NiZn2O4 (Imma, no. 74), -2.25% biaxial strain in the (010) plane by MS-PBEl -> calculated band gap 0.00 eV
ordered Al2Se2Te0.5S0.5 (Pmm2, no. 25), -3% biaxial strain in the (100) plane by DFT-r2SCAN -> calculated band gap 2.75 eV
RbMnSb (P4/nmm, no. 129), on the lattice of RbMnAs by DFT-HSE06 (remark: doubtful: this method may have relaxed the cell to another structure than the given one) -> calculated band gap 0.00 eV
PtHgF6 (R-3, no. 148), -1.6% uniaxial strain along [0001] by DD-RSH-CAM -> calculated band gap 6.14 eV
SrMg2Zn2 (I4/mmm, no. 139) by HISS -> calculated band gap 0.00 eV
ordered Mg0.5Zn0.5S0.25Se0.75 (P-421m, no. 113) by DFT-r2SCAN -> calculated band gap 2.61 eV
Ca2SnO4 (I4/mmm) by DD-RSH-CAM -> calculated band gap 5.95 eV [measured: Ca2SnO4 (Pbam): band gap 5.05 eV]
CsUAgS3 (Cmcm, no. 63) by DFT-HSE06 (remark: doubtful) -> calculated band gap 2.24 eV
ZrHf2Se6 (P-31m, no. 162) by HSE06+D3(BJ) -> calculated band gap 1.11 eV
ordered Hg0.5Zn0.5S0.25Se0.75 (R3m, no. 160) by DFT-HSE06 -> calculated band gap 0.59 eV
CaMoMnP2 (I-4m2, no. 119) by DFT-PBEsol -> calculated band gap 0.00 eV
Fe6Ga2N (P4/mmm, no. 123) by HLE17 -> calculated band gap 0.00 eV
Sn3Pb3C4Ge2 (Pmm2), -1% uniaxial strain along [100] by DFT-HSE06 -> calculated band gap 0.00 eV
Pt2Cu3Al5 (P4/mmm, no. 123), +3.6% uniaxial strain along [110] by WC -> calculated band gap 0.00 eV
VRu2Zn (Fm-3m, no. 225) by DFT-PBEsol -> calculated band gap 0.00 eV
Au3Ni5 (I-4m2, no. 119), spins ferromagnetic by HISS -> calculated band gap 0.00 eV
HfRh2Al5 (Cm, no. 8) by DFT-HSE06 -> calculated band gap 0.00 eV
Pb3STe2 (Immm), -1.5% biaxial strain in the (010) plane by DFT-HSE06 -> calculated band gap 0.88 eV
CaBiSe2Br (C2/m, no. 12), +0.75% biaxial strain in the (001) plane by DFT-r2SCAN -> calculated band gap 1.86 eV
ordered CdSnS0.5Te1.5 (P4mm, no. 99) by DFT-r2SCAN -> calculated band gap 0.00 eV
CF2OS (P21/c, no. 14), -2.25% biaxial strain in the (010) plane, other dimensions held by r²SCANh -> calculated band gap 4.63 eV
In3Ga3PAs5 (R3), -1% uniaxial strain along [0001] by r²SCAN0 -> calculated band gap 1.45 eV
InGa4AlP6 (Pmm2, no. 25) by DFT-HSE06 -> calculated band gap 2.25 eV
Ag8Pb (I4/mmm, no. 139), on the lattice of Ag8Ga by DFT-PBEsol -> calculated band gap 0.00 eV
HgInPS (R3m), on the lattice of HgInPSe by DFT-PBEsol -> calculated band gap 0.00 eV
ZnLi7 (Fm-3m, no. 225) by DFT-HSE06 -> calculated band gap 0.00 eV
SrCuTeF (P4/nmm) by DFT-HSE06 -> calculated band gap 2.50 eV
β-CuCNS (R3m), +1.6% uniaxial strain along [11-20] by M11-L -> calculated band gap 1.97 eV [measured: unstrained CuCNS (beta, hexagonal (rhombohedral), R3m): band gap 3.6 eV (powder, UV-visible absorption)]
Ti2NbVSi4 (Pmmm) by OFR2 -> calculated band gap 0.00 eV
SrRh2Ga2 (Fddd, no. 70) by LAK -> calculated band gap 0.00 eV
Ti3N2O (C2/m) by DFT (LDA) -> calculated band gap 0.00 eV
Si2GeC3 (Cm, no. 8), +0.8% biaxial strain in the (100) plane by DFT-PBEsol -> calculated band gap 1.56 eV